Simulation summary

We ran MACE-MPA-0 (machine-learned potential) on MoTaN₂ [P-6m2] and found that its C44 is 110.3 GPa, its Poisson's ratio (Hill) is 0.329, its longitudinal sound velocity vl (polycrystalline) is 6.918 km s⁻¹, its polycrystalline transverse sound velocity is 3.496 km s⁻¹ and its Debye temperature from elastic constants is 532.6 K.
We ran PBE on PtRu₄ [P-3m1] ((0001) biaxial strain, ε = -2%) and found that its DOS within ~0.2 eV of EF is 0.909 states/eV per atom, its strain energy is 21.91 meV/atom and its mean in-plane stress σ∥ (positive = tensile) is -13.19 GPa.
We ran LDA on ordered PdSn₀.₅Ge₀.₅ [Pmn2₁] (under uniaxial strain of -1% in the [100] direction) and found that its DOS within ~0.2 eV of EF is 0.233 states/eV per atom, its strain energy is 0.317 meV/atom and its σ (uniaxial, tension positive) is -0.527 GPa.
We ran PBEsol on hexagonal Na₃Sb and found that its lowest zone-center optical phonon frequency (negative if imaginary) is 44.90 1/cm.
When NbInO₂Te₂ [P2₁] (under uniaxial strain of -2% in the [001] direction) is calculated with PET-OMat-S (machine-learned potential), the strain energy is 1.453 meV/atom and the σ (uniaxial, tension positive) is -1.013 GPa.
When TiZnPr₂O₆ [Fm-3m] is calculated with PBEsol+U, the magnetic moment is 0.40 Bohr magnetons per atom.
When a sheet of ZrSSe is calculated with PBE, the electron affinity (EA) is 5.18 eV.
We ran revTPSS on AuNiSn2 [P-3m1] and found that its DOS within ~0.2 eV of EF is 0.454 states/eV per atom and its avg. Fermi velocity vF is 7.409 10⁵ m/s.
We ran HSE06@PBE on SnCdO₃ [C2/m] ((100) in-plane biaxial strain of +2.4%, no out-of-plane cell relaxation) and found that its calculated minimum direct energy gap is 2.230 eV. In the lab, unstrained SnCdO3 (Pnma) shows an optical gap of 3.0 eV (at an unstated temperature).
We ran PBEsol on LiKO₈I₂ [R-3m] (under an applied pressure of 2.5 GPa) and found that its relative volume change is -9.084 %.
When a 2D slab of MnCdCl₄ (uniaxial ΔL/L0 = +2% along the in-plane direction orthogonal to a shortest lattice vector) is calculated with PBE+U (remark: doubtful), the direction-averaged hole mass mh (harmonic mean) is 1.114 m₀.
We ran PBE on CuLaOS [P4/nmm] ((110) biaxial strain, ε = +1%) and found that its direction-averaged hole mass mh (harmonic mean) is 0.858 m₀, its strain energy is 1.273 meV/atom and its mean in-plane stress σ∥ (positive = tensile) is 1.309 GPa.
We ran PBEsol on ordered ZnSe₀.₅Te₀.₅ [P3m1] and found that its unit cell dimension a is 4.135 Å, its c-axis length is 6.796 Å, its crystal density is 5.566 g/cm^3 and its mean NN distance is 2.492 Å.
We ran mBJ on Ti₂SrCaO₆ [P4/mmm] and found that its electron effective mass is 0.75 m₀.
When Ge2PbSiN4 [I-4] is calculated with PET-OMAD-S (machine-learned potential) (remark: without LO-TO splitting), the top zone-centre optical mode is 844 1/cm.
We ran PBEsol on rock salt PbTe [Fm-3m] (under uniaxial strain of +1.2% in the [001] direction) (remark: without LO-TO splitting) and found that its top zone-centre optical mode is 45 1/cm. Experimentally, unstrained PbTe (Fm-3m) has a highest zone-centre phonon of 31.69 cm⁻¹ (300 K, zone-centre TO phonon).
We ran PET-OMat-S (machine-learned potential) on AgS₃ [Im-3m] and found that its lowest zone-center optical phonon frequency (negative if imaginary) is 51.71 1/cm.
We ran PBE on fcc Cd (under an applied pressure of 8 GPa) and found that its unit cell dimension a is 4.317 Å, its crystal density is 9.280 g/cm^3, its mean NN distance is 3.053 Å and its average distance from the Cd site to its 12 nearest neighbors is 3.053 Å. In the lab, Cd (hcp, P63/mmc) at ambient pressure shows a density of 8.642 g/cm³ (298 K, X-ray).
When shandite (Pb₂Ni₃S₂) ((0001) in-plane biaxial strain of +2%, no out-of-plane cell relaxation) is calculated with AM05+U, the strain energy is 5.247 meV/atom and the mean in-plane stress σ∥ (positive = tensile) is 2.889 GPa.
We ran vdW-DF2 on MoSeTe [P-6m2] and found that its E_form is -0.29 eV/atom.
When Mn₂LaGe₂ [I4/mmm] ((001) biaxial strain, ε = -1.5%) is calculated with PBE, the calculated electronic band gap is 0.00 eV.
We ran PBE on AlB2N2P [P3m1] (remark: doubtful) and found that its direction-averaged hole mass mh (harmonic mean) is 0.380 m₀.
When VTb₂B₄ [Ibam] is calculated with PBE, the unit cell dimension a is 8.332 Å, the length of lattice vector b is 10.05 Å and the c-axis length is 5.239 Å.
We ran PBE on ordered MgSe₀.₇₅Te₀.₂₅ [P3m1] and found that its direction-averaged hole mass mh (harmonic mean) is 0.520 m₀.
We ran r2SCAN on GaInAl₂Se₆ [P-3m1] and found that its crystal density is 4.881 g/cm^3, its mean NN distance is 2.521 Å, its unit cell dimension a is 3.858 Å, its c-axis length is 18.80 Å and its average distance from the Al site to its 5 nearest neighbors is 2.706 Å.
We ran PBEsol on In2PAs [P-4m2] and found that its Voigt–Reuss–Hill shear modulus is 28.29 GPa, its E_VRH is 73.06 GPa, its C11 is 102.6 GPa, its C12 is 28.93 GPa, its C13 is 45.29 GPa and its C33 is 81.31 GPa.
We ran PBEsol on Tl2VCS [P-6m2] and found that its DOS within ~0.2 eV of EF is 0.586 states/eV per atom, its spin polarization near the Fermi level is 72.43 % and its maximum spin magnetic moment on a single atom is 0.868 Bohr magnetons.
We ran LDA on CdPbS₂ [P3m1] and found that its average volume per atom is 28.6 Å3/atom.
We ran PBE on Ga3AlP2Sb2 [I212121] and found that its average volume per atom is 25.2 Å3/atom.
We ran PBE on Mg₂AsI [P3m1] ((10-10) in-plane biaxial strain of -2.25%, no out-of-plane cell relaxation) and found that its strain energy is 9.059 meV/atom and its mean in-plane stress σ∥ (positive = tensile) is -2.471 GPa.
We ran HSE06 on a 2D slab of PtTe₂ and found that its calculated electronic band gap is 1.14 eV.
When In3AlP4 [P-43m] is calculated with PBE0@PBE, the calculated electronic band gap is 2.54 eV. Experiment gives In3AlP4 (alloy, P63mc) a band gap of 2.05 eV (nanostructure, 300 K, cathodoluminescence).